Calculated properties

We ran r²SCAN on P4N6O [#58] and found that its lattice parameter a is 6.115 angstrom, its b is 6.859 angstrom and its unit-cell parameter c is 6.839 angstrom. When orthorhombic WP is calculated with r²SCAN, the lattice parameter a is 5.740 angstrom, the b is 3.268 angstrom, the unit-cell parameter c is 6.204 angstrom, the density ρ is 12.26 g/cm^3, the mean nearest-neighbour (NN) spacing is 2.461 angstrom and the shortest interatomic distance d_min is 2.461 angstrom. In the lab, WP (Pnma) shows a = 5.717, b = 3.238, c = 6.219 Å (diffraction, on the paper's own axes) and a density of 12.3 g/cm³ (MnP-type). We ran r²SCAN on a palladium substitutional on copper (Pd_Cu) (site 3 of 4) in MgY3Cu8 [#8] (sublattice concentration 1/24) and found that its lattice parameter a is 8.899 angstrom, its b is 5.154 angstrom, its unit-cell parameter c is 8.988 angstrom, its ⟨d_NN⟩ (dopant site, 12-fold coordination) is 2.837 angstrom and its relative change in mean atomic volume is 0.464 %. When In8P5Sb3 [#8] is calculated with r²SCAN, the lattice parameter a is 28.57 angstrom, the b is 4.346 angstrom and the unit-cell parameter c is 7.525 angstrom. We ran r²SCAN on an antimony substitutional on tantalum (Sb_Ta) in Ta2O5 [#65] (sublattice concentration 1/8) and found that its lattice parameter a is 3.844 angstrom, its b is 13.02 angstrom, its unit-cell parameter c is 3.848 angstrom, its ⟨d_NN⟩ (dopant site, 6-fold coordination) is 1.977 angstrom and its relative change in mean atomic volume is -0.181 %. When a copper substitutional on silicon (Cu_Si) in La3PdAl3Si2 [#157] (sublattice concentration 1/12) is calculated with r²SCAN, the lattice parameter a is 7.226 angstrom, the unit-cell parameter c is 4.432 angstrom, the ⟨d_NN⟩ (dopant site, 9-fold coordination) is 3.007 angstrom and the relative change in mean atomic volume is -0.294 %. When a selenium substitutional on antimony (Se_Sb) in B2PSb [#160] (sublattice concentration 1/7) is calculated with r²SCAN, the lattice parameter a is 3.430 angstrom, the unit-cell parameter c is 17.20 angstrom, the ⟨d_NN⟩ (dopant site, 4-fold coordination) is 2.174 angstrom and the relative change in mean atomic volume is -1.548 %. We ran HSE06 on an arsenic substitutional on selenium (As_Se) in CsHg2InSe4 [#23] (sublattice concentration 1/16) and found that its lattice parameter a is 6.890 angstrom, its b is 8.694 angstrom, its unit-cell parameter c is 9.637 angstrom, its ⟨d_NN⟩ (dopant site, 2-fold coordination) is 2.576 angstrom and its relative change in mean atomic volume is 0.229 %. We ran r²SCAN on an iron substitutional on calcium (Fe_Ca) in Ca2Ta2O7 [#227] (sublattice concentration 1/8) and found that its lattice parameter a is 10.43 angstrom, its ⟨d_NN⟩ (dopant site, 2-fold coordination) is 1.918 angstrom and its relative change in mean atomic volume is -0.672 %. We ran r²SCAN on a lead substitutional on indium (Pb_In) (site 2 of 3) in MgZr2In5 [#55] (sublattice concentration 1/20) and found that its lattice parameter a is 6.290 angstrom, its b is 12.61 angstrom, its unit-cell parameter c is 4.448 angstrom, its ⟨d_NN⟩ (dopant site, 12-fold coordination) is 3.177 angstrom and its relative change in mean atomic volume is 0.991 %. We ran r²SCAN on Cr2Ir [#227] and found that its lattice parameter a is 6.630 angstrom. We ran r²SCAN on a silver substitutional on zinc (Ag_Zn) in Ca3Pt7Zn2 [#12] (sublattice concentration 1/6) and found that its lattice parameter a is 9.447 angstrom, its b is 5.453 angstrom, its unit-cell parameter c is 9.071 angstrom, its ⟨d_NN⟩ (dopant site, 6-fold coordination) is 2.691 angstrom and its relative change in mean atomic volume is 0.680 %. When an iron substitutional on nickel (Fe_Ni) in ScNi2B [#153] (sublattice concentration 1/18) is calculated with r²SCAN, the lattice parameter a is 4.864 angstrom, the unit-cell parameter c is 7.047 angstrom, the ⟨d_NN⟩ (dopant site, 2-fold coordination) is 1.895 angstrom and the relative change in mean atomic volume is -0.121 %. When Cd substituting for Mn in CsMnTe2 [P-1] (1 in 8) is calculated with r²SCAN, the lattice parameter a is 3.999 angstrom, the b is 7.334 angstrom, the unit-cell parameter c is 10.70 angstrom, the ⟨d_NN⟩ (dopant site, 5-fold coordination) is 2.919 angstrom and the relative change in mean atomic volume is 1.123 %. When SiGe [#5] is calculated with r²SCAN, the lattice parameter a is 12.40 angstrom, the b is 5.548 angstrom and the unit-cell parameter c is 8.770 angstrom. When Ag5InSn [#15] is calculated with r²SCAN, the lattice parameter a is 12.27 angstrom, the b is 8.009 angstrom and the unit-cell parameter c is 5.548 angstrom. We ran HSE06 on an iron substitutional on magnesium (Fe_Mg) in double perovskite MgLa2GeO6 (sublattice concentration 1/4) and found that its lattice parameter a is 5.541 angstrom, its unit-cell parameter c is 13.26 angstrom, its ⟨d_NN⟩ (dopant site, 6-fold coordination) is 2.090 angstrom and its relative change in mean atomic volume is 0.675 %. When a magnesium substitutional on zinc (Mg_Zn) in LaPt2Zn2 [#10] (sublattice concentration 1/12) is calculated with r²SCAN, the lattice parameter a is 4.159 angstrom, the b is 4.165 angstrom, the unit-cell parameter c is 5.686 angstrom, the ⟨d_NN⟩ (dopant site, 4-fold coordination) is 2.612 angstrom and the relative change in mean atomic volume is 0.578 %. We ran r²SCAN on Pd6Se7Cl [#6] (near configuration) and found that its lattice parameter a is 7.432 angstrom, its b is 7.465 angstrom, its unit-cell parameter c is 10.59 angstrom and its closest separation of the Cl atom pair is 3.522 angstrom. We ran r²SCAN on a bismuth substitutional on tin (Bi_Sn) in SnSi2Ge3 [#4] (sublattice concentration 1/4) and found that its lattice parameter a is 5.795 angstrom, its b is 5.779 angstrom, its unit-cell parameter c is 8.990 angstrom, its ⟨d_NN⟩ (dopant site, 4-fold coordination) is 2.741 angstrom and its relative change in mean atomic volume is 1.244 %. When a lead substitutional on thallium (Pb_Tl) (site 1 of 2) in Tl6SBr4 [#128] (sublattice concentration 1/24) is calculated with r²SCAN, the lattice parameter a is 8.739 angstrom, the unit-cell parameter c is 9.524 angstrom, the mean dopant–nearest-neighbour distance is 2.674 angstrom and the relative change in mean atomic volume is -0.747 %. We ran HSE06 on a bismuth substitutional on sulfur (Bi_S) (site 2 of 2) in La2S3 [#12] (dopant: Bi, 5.56%) and found that its lattice parameter a is 7.378 angstrom, its b is 12.77 angstrom, its unit-cell parameter c is 7.158 angstrom, its ⟨d_NN⟩ (dopant site, 4-fold coordination) is 3.368 angstrom and its relative change in mean atomic volume is 0.920 %. When a bromine substitutional on tellurium (Br_Te) (site 2 of 5) in Sb4STe5 [#6] (sublattice concentration 1/20) is calculated with r²SCAN+D3(BJ), the lattice parameter a is 7.255 angstrom, the b is 4.295 angstrom, the unit-cell parameter c is 10.45 angstrom, the ⟨d_NN⟩ (dopant site, 6-fold coordination) is 3.268 angstrom and the relative change in mean atomic volume is 0.174 %. When Al substituting for Si in B20 NiSi [P213] (1 in 16) is calculated with r²SCAN, the lattice parameter a is 4.468 angstrom, the ⟨d_NN⟩ (dopant site, 7-fold coordination) is 2.455 angstrom and the relative change in mean atomic volume is 0.214 %. We ran r²SCAN on W substituting for Ta in Ta4FeP [P4/mcc] (1 in 16) and found that its lattice parameter a is 6.063 angstrom, its unit-cell parameter c is 5.054 angstrom, its ⟨d_NN⟩ (dopant site, 15-fold coordination) is 2.972 angstrom and its relative change in mean atomic volume is -0.715 %. When a lead substitutional on tin (Pb_Sn) in Ba3MnSn2O9 [#164] (sublattice concentration 1/4) is calculated with GGA-PBEsol, the lattice parameter a is 5.740 angstrom, the unit-cell parameter c is 7.037 angstrom, the ⟨d_NN⟩ (dopant site, 6-fold coordination) is 2.139 angstrom and the relative change in mean atomic volume is 1.783 %. When an iridium substitutional on tin (Ir_Sn) in pyrite-type SnO2 [#205] (sublattice concentration 1/8) is calculated with r²SCAN, the lattice parameter a is 5.090 angstrom, the ⟨d_NN⟩ (dopant site, 6-fold coordination) is 2.030 angstrom and the relative change in mean atomic volume is -1.127 %. We ran HSE06 on Si substituting for N (6-fold site) in wurtsalt ZnZrN2 [P3m1] (1 in 18) and found that its lattice parameter a is 3.317 angstrom, its unit-cell parameter c is 5.288 angstrom, its ⟨d_NN⟩ (dopant site, 6-fold coordination) is 2.514 angstrom and its relative change in mean atomic volume is 2.903 %. When Al2W5 [#166] is calculated with r²SCAN, the lattice parameter a is 4.461 angstrom, the unit-cell parameter c is 18.98 angstrom, the density ρ is 14.82 g/cm^3, the mean nearest-neighbour (NN) spacing is 2.644 angstrom and the avg. distance from W to its 8 NNs is 2.718 angstrom. When Y substituting for Ba in Ba2BiTaO6 [R-3] (1 in 6) is calculated with r²SCAN, the lattice parameter a is 6.125 angstrom, the unit-cell parameter c is 14.48 angstrom, the ⟨d_NN⟩ (dopant site, 3-fold coordination) is 2.279 angstrom and the relative change in mean atomic volume is -0.779 %. When Li2PdTeO6 [#146] is calculated with HSE06, the lattice parameter a is 5.103 angstrom and the unit-cell parameter c is 14.45 angstrom. When Al substituting for Sc (site 1 of 2) in Sc6SnSe5 [C2/m] (1 in 24) is calculated with r²SCAN, the lattice parameter a is 6.786 angstrom, the b is 11.77 angstrom, the unit-cell parameter c is 6.789 angstrom, the ⟨d_NN⟩ (dopant site, 6-fold coordination) is 2.733 angstrom and the relative change in mean atomic volume is 0.178 %.